[r2SCAN] UCoSn [P-62m]: atomic volume = 19.6 Å3/atom
[HSE06] NbCuO3 [C2/m, no. 12]: calculated minimum direct band gap = 2.26 eV [observed: smallest direct gap 2.09 eV (powder, diffuse reflectance)]
[r2SCAN] (110) Pt3RhSi8 surface [Pm-3m, no. 221]: surface energy = 1.22 J m⁻²
[r2SCAN] WYO4 [Cmmm, no. 65]: total magnetic moment per atom = 0.00 μB/atom
[r2SCAN] Sr2NiMoO6 [I4/m]: shear modulus = 61 GPa, Young modulus = 162 GPa
[r2SCAN] GaLa3O6 [Cmc21, no. 36]: electronic contribution to the dielectric constant from r2SCAN = 4.02
[r2SCAN] Sc2YN3 [P-3m1, no. 164]: ionisation energy of a hydrogen-like donor = 1.3 meV, static permittivity ε_s in the screened Coulomb potential of a point charge = 59.2
[r2SCAN] La3Co2Al3 [C2/m]: formation energy per atom = -0.34 eV per atom